Simulation summary

Crystal, Symmetry, System, Method, Result, experiment
ScIrSi3, I4mm, -, PET-MAD-S 1.6 (machine-learned potential), V/N 16.1 Å³/atom, -
AgCuIn2, No. 156, -, SevenNet-0 (machine-learned potential), V/N 20.6 Å³/atom, -
Ti3W3Al2, No. 155, -, PET-OMat-S (machine-learned potential), formation energy from the elements -0.17 eV/atom, -
Al, Fm-3m, +1.6% biaxial strain in the (111) plane, SevenNet-l3i5 (machine-learned potential), "E_strain 1.717 meV/atom; average in-plane normal stress (+ tensile, − compressive) 0.991 GPa", -
rock-salt thallium chloride, No. 225, -, LDA, V/N 29.5 Å³/atom, TlCl (Pm-3m): volume = 29.68 Å³/atom (diffraction)
hcp magnesium, -, +1.5% biaxial strain in the (10-10) plane, PET-OMAD-S (machine-learned potential), V/N 22.8 Å³/atom, unstrained Mg (P63/mmc): volume = 23.79 Å³/atom (diffraction)
YTl, No. 166, -, LDA, V/N 25.3 Å³/atom, YTl (Pm-3m): volume = 26.39 Å³/atom (diffraction)
fcc titanium, -, -, PBEsol, crystallographic density Dx 4.762 g/cm^3; average nearest-neighbour interatomic distance 2.869 angstrom; lattice parameter a 4.057 angstrom; average distance between Ti and its 12 nearest neighbours 2.869 angstrom, "Ti (fcc, Fm-3m): a = 4.02 Å (film, nanostructure, nanocrystalline, initial growth stage, ion-beam sputtered); Ti (α, hcp, P63/mmc): density = 4.51 g/cm³ (293 K)"
ScInN2, P3m1, -, PET-OMat-S (machine-learned potential), "elastic constant C44 48.79 GPa; polycrystalline Poisson's ratio ν (Hill average) 0.327; speed of sound (longitudinal, polycrystalline) 6.179 km/s; isotropic aggregate VS 3.134 km/s; Debye temperature from elastic constants 421.4 K", -
wurtzite ZnS, P63mc, -, HSE06@PBE, calculated bandgap 3.49 eV, "band gap = 3.91 eV (2H, 2 K, gap at Gamma)"
magnesium germanium phosphide, No. 156, -, HSEsol, calculated bandgap 0.00 eV, "MgGeP2 (sphalerite, F-43m): band gap = 2.0 eV"
half-Heusler TiCoAs, -, -, PET-OMat-S+D3(BJ) (machine-learned potential), "speed of sound (longitudinal, polycrystalline) 6.449 km/s; isotropic aggregate VS 3.577 km/s; Debye temperature from elastic constants 490.2 K", -